trigonal Co2FeNb3Te6 in P31m by r²SCAN+rVV10 -> volume per atom 23.9 Å3/atom
Sc2Ti2O7 in C2/m by DFT-HSE06 -> volume per atom 13.0 Å3/atom
monoclinic Ag2ZnSb in C2/m by r²SCAN+rVV10 -> volume per atom 19.1 Å3/atom
monoclinic RuPd3P5 in Cc by r²SCAN+rVV10 -> volume per atom 15.6 Å3/atom
tetragonal Pd7RhSe4S4 in P-4 by DFT-r2SCAN -> volume per atom 18.6 Å3/atom
cubic Co4Ni8Zn3Ga in Pm-3m by DFT-r2SCAN -> volume per atom 11.3 Å3/atom
monoclinic CuFeRu2O6 in C2/m by r²SCAN+U -> volume per atom 11.0 Å3/atom
triclinic MgAuScSiS4 in P1 by r²SCAN+rVV10 -> volume per atom 20.2 Å3/atom
monoclinic NbPd3Te3 in P21/m by r²SCAN+rVV10 -> volume per atom 21.8 Å3/atom
MgPd5P4 in Pnnm by r²SCAN+rVV10 -> volume per atom 15.6 Å3/atom
hexagonal SmCo4B in P6/mmm by DFT-r2SCAN -> volume per atom 12.5 Å3/atom
triclinic In2WO3 in P-1 by DFT-r2SCAN -> volume per atom 16.4 Å3/atom
triclinic Al3Si4Sb3 in P1, spin-unpolarized by r²SCAN+rVV10 -> volume per atom 25.8 Å3/atom
monoclinic MoAsO4 in P21/c by r²SCAN+U -> volume per atom 14.1 Å3/atom
monoclinic potassium oxide (K2O) in C2/m by DFT-r2SCAN -> volume per atom 24.7 Å3/atom [measured: K2O (Fm-3m): volume = 22.22 Å³/atom (diffraction)]
cubic BaPt3O4 in Pm-3n by DFT-r2SCAN -> volume per atom 13.4 Å3/atom
orthorhombic ZrWOs in Imma by DFT-r2SCAN -> volume per atom 17.6 Å3/atom
Mn5PtAs2 in P21/c by r²SCAN+rVV10 -> volume per atom 16.2 Å3/atom
tetragonal PdGa2Te4 in I4/m, spin-unpolarized by r²SCAN+rVV10 -> volume per atom 29.1 Å3/atom
Na3Os5Pb2 in P4/nmm by DFT-r2SCAN -> volume per atom 24.7 Å3/atom
NaLi7I8 in Fm-3m by DFT-r2SCAN -> volume per atom 28.1 Å3/atom
tetragonal ScMg2Si2 in P4/mbm by DFT-r2SCAN -> volume per atom 18.9 Å3/atom
monoclinic vanadium pentoxide (V2O5) in P21/m by r²SCAN+U+rVV10 -> volume per atom 13.2 Å3/atom [measured: V2O5 (Pmmn): volume = 12.65 Å³/atom (diffraction)]
tetragonal V4CrGa3 in P4/mmm by DFT-r2SCAN -> volume per atom 14.3 Å3/atom
orthorhombic MnFe6In3GaGeO18 in Pnn2 by r²SCAN+U -> volume per atom 11.2 Å3/atom
orthorhombic AuScO in Pbam by r²SCAN+rVV10 -> volume per atom 14.8 Å3/atom
Zn3Sb2P4 in P21 by r²SCAN+rVV10 -> volume per atom 23.0 Å3/atom
CsAl(PO4)F in P3 by HSEsol -> volume per atom 18.1 Å3/atom
triclinic CuAg2P in P1 by r²SCAN+rVV10 -> volume per atom 15.9 Å3/atom
tetragonal PbBi2MgO8 in P-421m by DFT-r2SCAN -> volume per atom 13.1 Å3/atom
CrB-type ScGa by DFT-r2SCAN -> volume per atom 19.9 Å3/atom [measured: volume = 19.98 Å³/atom (diffraction)]
orthorhombic NiPtS2 in Pmc21 by r²SCAN+rVV10 -> volume per atom 15.6 Å3/atom